{"compound": "TaWMo₃N₅", "space_group": "P3m1", "system": "neutral Ta vacancy defect, 40-atom cell, from the pure elements", "method": "DFT (PBEsol)", "defect formation energy [eV]": 1.73}
{"compound": "TiTaNb2Co12", "space_group": "R3m", "system": "neutral Co-on-Nb antisite (site 2 of 2), 48-atom cell", "method": "r2SCAN meta-GGA", "average displacement of first-nearest-neighbor atoms away from the defect site [Å]": -0.081, "maximum host-atom displacement [Å]": 0.086}
{"compound": "SrMg4In8", "space_group": "C2/m", "system": "neutral Mg interstitial, 26-atom cell, from the pure elements", "method": "HSE06 hybrid DFT", "remark": "doubtful: it includes the strain energy of another functional's geometry", "defect formation energy [eV]": 0.99}
{"compound": "BaPtZnIn (11-20) surface", "space_group": "R3m", "system": "4.5 Å film", "method": "DFT (PBEsol)", "work function [eV]": 2.86}
{"compound": "Pt3TeSSe4", "space_group": "P3m1", "method": "r2SCAN+D3(BJ)", "density of electronic states g(E) within roughly 0.4 eV on either side of the Fermi level [states/eV per atom]": 0.228}
{"compound": "Au2Sn", "space_group": "I4/mmm", "method": "WC", "calculated electronic band gap [eV]": 0.00}
{"compound": "orthorhombic CuGeO3", "space_group": "Pmma", "method": "r2SCAN+rVV10", "remark": "not the ground state", "maximum site-projected spin moment [μ_B]": 0.715}
{"compound": "MgSc2RuC", "space_group": "P4/mmm", "system": "neutral Mg interstitial, 30-atom cell", "method": "r2SCAN meta-GGA", "maximum host-atom displacement [Å]": 0.511}
{"compound": "FeCoNi", "space_group": "Pnma", "method": "MEAM (force field)", "Voigt–Reuss–Hill shear modulus [GPa]": 74.66, "E_Hill [GPa]": 198.7, "ν (Hill average)": 0.331, "isotropic aggregate V_P [km s⁻¹]": 5.914, "S-wave velocity of the polycrystalline material [km s⁻¹]": 2.974, "elastic Debye temperature θ_D [K]": 441.5, "experiment": "FeCoNi (alloy, Fm-3m): shear modulus 65 GPa (isotropic average from single-crystal sound velocities), Young's modulus 174 GPa (isotropic average from single-crystal sound velocities), Poisson's ratio 0.34 (isotropic average from single-crystal sound velocities)"}
{"compound": "Sr₂Ni₄AlGe₃", "space_group": "P-4m2", "system": "neutral antisite Al on the Ni sublattice (site 2 of 3), 30-atom cell", "method": "HSE06 hybrid DFT", "density of electronic states g(E) within roughly 0.4 eV on either side of the Fermi level [states/eV per atom]": 0.465}
{"compound": "ZrCuAl₂", "space_group": "C2/m", "system": "Ta substitutional on Zr (16-fold site), 1 in 9", "method": "AM05", "density of electronic states g(E) within roughly 0.4 eV on either side of the Fermi level [states/eV per atom]": 0.306}
{"compound": "magnesium molybdate", "space_group": "C2/c", "method": "HSE06+D3", "avg. interlayer spacing [Å]": 6.204}
{"compound": "Mg₄Rh₂PtAu", "space_group": "R-3m", "system": "neutral Rh vacancy defect, 32-atom cell", "method": "HSEsol", "density of electronic states g(E) within roughly 0.4 eV on either side of the Fermi level [states/eV per atom]": 0.235}
{"compound": "AuInSn", "space_group": "P4₂/mmc", "system": "Mg substitutional on Sn, 1 in 8", "method": "optB88-vdW", "density of electronic states g(E) within roughly 0.4 eV on either side of the Fermi level [states/eV per atom]": 0.365}
{"compound": "Ba₂Pb (0 0 1) surface", "space_group": "Pnma", "system": "21.2 Å film", "method": "SG4", "work function [eV]": 2.62}
{"compound": "zirconium monosulfide", "space_group": "P4/nmm", "method": "DFT (PBEsol)", "average volume per atom [Å3/atom]": 17.3, "experiment": "volume 19.88 Å³/atom (diffraction)"}
{"compound": "Y2Sb", "space_group": "P4/nmm", "system": "(100) surface, 8.8 Å film", "method": "PET-MAD-S 1.6 (machine-learned potential)", "γ_surf [J/m^2]": 1.02}
{"compound": "Sn₂HfF₈", "space_group": "C2/m", "system": "2D sheet, 1 layer", "method": "WC", "remark": "doubtful", "harmonic mean of the directional hole effective masses [m0]": 1.775}
{"compound": "K2NiF4-type Ba₂ZrO₄", "system": "Pb substitutional on Zr, 1 in 5", "method": "HSE06 hybrid DFT", "calculated largest energy gap near the Fermi level [eV]": 4.533, "calculated electronic gap between occupied and empty levels [eV]": 4.533}
{"compound": "HfZrPd2Cu2Al2", "space_group": "P-4m2", "system": "Ga substituting for Al (site 1 of 2), 1 in 8", "method": "SOGGA11", "remark": "doubtful: it includes the strain energy of another functional's geometry", "ΔE_sub [eV]": 0.34}
{"compound": "Ba2SrS3", "space_group": "P-3m1", "method": "PET-MAD-S 1.6 (machine-learned potential)", "C44 [GPa]": 36.39, "ν (Hill average)": 0.244, "isotropic aggregate V_P [km s⁻¹]": 4.615, "S-wave velocity of the polycrystalline material [km s⁻¹]": 2.686, "elastic Debye temperature θ_D [K]": 281.7}
{"compound": "ordered Ta₀.₇₅Nb₁.₂₅C", "space_group": "P3m1", "system": "Hf substitutional on Ta (site 1 of 3), 1 in 12", "method": "r2SCAN meta-GGA", "density of electronic states g(E) within roughly 0.4 eV on either side of the Fermi level [states/eV per atom]": 0.348}
{"compound": "Ti₃NbCo₈", "space_group": "Cm", "method": "r2SCAN meta-GGA", "a-axis length [Å]": 8.086, "lattice constant b [Å]": 4.668, "c [Å]": 8.088}
{"compound": "Sc3As2S", "space_group": "P-3m1", "system": "(10-10) surface, 9.8 Å film", "method": "PET-MAD-S 1.6 (machine-learned potential)", "γ_surf [J/m^2]": 1.92}
{"compound": "Mn₂Fe₃Co", "space_group": "P3m1", "system": "Zn substitutional on Co, 1 in 6", "method": "r2SCAN meta-GGA", "remark": "doubtful: the cells may be in different spin or electronic states, so their differences needn't come from the stated change", "density of electronic states g(E) within roughly 0.4 eV on either side of the Fermi level [states/eV per atom]": 0.829, "DOS spin polarization near E_F [%]": 50.17, "total spin magnetic moment of the cell [μ_B]": 65.96, "maximum site-projected spin moment [μ_B]": 2.798}
{"compound": "BaMg₂AgGa", "space_group": "I4mm", "system": "neutral Ba vacancy defect, 25-atom cell", "method": "r2SCAN+D3(BJ)-ATM", "density of electronic states g(E) within roughly 0.4 eV on either side of the Fermi level [states/eV per atom]": 0.566}
{"compound": "ZrCo3B2", "space_group": "R-3m", "system": "Y substituting for Zr (site 1 of 2), 1 in 6", "method": "OFR2", "remark": "doubtful: it includes the strain energy of another functional's geometry", "ΔE_sub [eV]": 0.72}
{"compound": "H₃CuZnO₃Cl", "space_group": "P2₁/m", "system": "neutral H vacancy defect (site 1 of 2), 36-atom cell", "method": "Hartree-Fock", "total spin magnetic moment of the cell [μ_B]": 5, "maximum site-projected spin moment [μ_B]": 0.932}
{"compound": "LaPdGeP", "space_group": "P4/nmm", "system": "neutral P vacancy defect, 32-atom cell, from the pure elements", "method": "r2SCAN meta-GGA", "defect formation energy [eV]": 1.62}
{"compound": "ZrNbW4Cr2N4", "space_group": "I4mm", "method": "DFT (PBEsol)", "enthalpy of formation [eV per atom]": -0.65}
{"compound": "La8Pt2Se2TeS3", "space_group": "C2/m", "method": "r2SCAN meta-GGA", "enthalpy of formation [eV per atom]": -1.97}
{"compound": "HfTi₂CrC₄ (0 1 0) surface", "space_group": "C2/m", "system": "6.1 Å film", "method": "DFT (PBEsol)", "magnetization M [Bohr magnetons per atom]": 0.00}